## FeB-type TiSi in Pnma, No. 62, [010] axis strained uniaxially by +1%
LDA results
density of states within about 0.2 eV of the Fermi energy: 0.283 states/eV per atom
strain energy per atom: 0.917 meV atom⁻¹
σ_uniaxial (tensile > 0): 2.278 GPa

## orthorhombic PtPdSi2 (platinum palladium silicide) in Pmc21, No. 26, +4.5% [010]/[100] shear strain
PBE results
density of states within about 0.2 eV of the Fermi energy: 0.265 states/eV per atom
strain energy per atom: 7.248 meV atom⁻¹
shear stress: 3.433 GPa

## monoclinic Sr2FeGaF9 (strontium iron gallium fluoride) in P21, No. 4
PBE+U results
unit-cell edge length a: 5.758 Å
lattice constant b: 7.575 Å
length of lattice vector c: 8.680 Å
angle β between the conventional lattice vectors a and c: 92.70 degrees

## trigonal Cs2BaZrS4 (cesium barium zirconium sulfide) in P-3m1, No. 164, at p = 1 GPa
PBE results
unit-cell edge length a: 4.071 Å
length of lattice vector c: 16.87 Å
density: 4.270 g/cm^3
average nearest-neighbor distance: 2.981 Å
distance from zirconium to the closest atom in its first coordination shell: 2.691 Å
d_max from Zr to its first coordination shell: 2.691 Å

## LiSbTe2 in P-3m1, -3% uniaxial strain along [0001]
MACE-MPA-0 (machine-learned potential) results
lowest q = 0 optical phonon frequency ν_opt (minus sign if imaginary): 64.56 1/cm

## rhombohedral VTiCN in R3m, No. 160
PW91 results
density of states within about 0.2 eV of the Fermi energy: 0.433 states/eV per atom
average v_F: 4.190 10⁵ m/s

## tetragonal CsGeClI2 in P4/mmm, No. 123
rev-vdW-DF2 results
remark: without LO-TO splitting
highest Γ-point phonon frequency: 75 1/cm

## monoclinic VZrSiGe in Pm, No. 6
PET-MAD-S 1.6 (machine-learned potential) results
incompressibility: 139 GPa

## tetragonal Ba2RuVO6 (barium ruthenium vanadium oxide) in P4/mmm, No. 123, [110] axis strained uniaxially by +2%
MACE-MPA-0 (machine-learned potential) results
strain energy per atom: 2.941 meV atom⁻¹
σ_uniaxial (tensile > 0): 3.529 GPa

## trigonal GeSb2O6 in P-31m, No. 162
LDA results
remark: without LO-TO splitting
highest Γ-point phonon frequency: 607 1/cm

## CdPbTe2 in R3m
B3LYP results
calculated VBM–CBM gap: 1.72 eV

## tetragonal HfSrO3 in I4/mcm, No. 140, (001) plane strained biaxially by +3%
PBEsol results
calculated direct band gap: 3.879 eV
observed: HfSrO3 (Pnma): band gap 6.1 eV (film, spectroscopic ellipsometry)

## BN in P-6m2
rev-vdW-DF2 results
remark: without LO-TO splitting
highest Γ-point phonon frequency: 1345 1/cm
observed: BN (hexagonal, AA' stacking, P63/mmc): highest zone-centre phonon 1366 cm⁻¹ (Raman spectroscopy)

## cubic Nb3ZrN4 (niobium zirconium nitride) in Pm-3m, No. 221
revPBE results
remark: doubtful: it includes the strain energy of another functional's geometry
formation enthalpy: -1.03 eV atom⁻¹

## rhombohedral HfNb2VC4 (hafnium niobium vanadium carbide) in R3m, No. 160, (0001) plane strained biaxially by +1%
MACE-MPA-0 (machine-learned potential) results
strain energy per atom: 3.654 meV atom⁻¹
mean biaxial stress (tension positive): 5.220 GPa

## orthorhombic SnSi3Ge4 in Amm2, No. 38, (001) plane strained biaxially by -3%
PBE results
lowest q = 0 optical phonon frequency ν_opt (minus sign if imaginary): 40.71 1/cm

## tetragonal intermetallic SrMn4Cu5Zn2 in P4/mbm, No. 127
PBE results
V/N: 15.6 Å3/atom

## tetragonal NbTaSrLi2O7 in I4mm, No. 107
PBEsol results
V/N: 11.7 Å3/atom

## AgAlO2 in P63/mmc
GW (G0W0@PBEsol) results
calculated direct band gap: 4.009 eV

## GaAlO3 in R3c
GW (G0W0@PBE) results
calculated direct band gap: 6.287 eV
observed: GaAlO3 (alloy, R-3c): band gap 6.45 eV (film, XPS energy-loss onset)

## trigonal HfSSe in P3m1, No. 156, (0001) plane strained biaxially by +2%
optB88-vdW results
V/N: 24.7 Å3/atom

## hcp Au, +5.4% [1-100]/[0001] shear strain
PBEsol results
density of states within about 0.2 eV of the Fermi energy: 0.314 states/eV per atom
average v_F: 12.50 10⁵ m/s

## cubic Zr3PbO4F6 in Fm-3m, No. 225, at p = 16 GPa
PBEsol results
remark: without LO-TO splitting
highest Γ-point phonon frequency: 705 1/cm

## Cu2O in Pn-3m, -3% uniaxial strain along [111]
PBEsol results
calculated direct band gap: 0.530 eV
observed: unstrained Cu2O (Pn-3m): band gap 2.2 eV (0 K)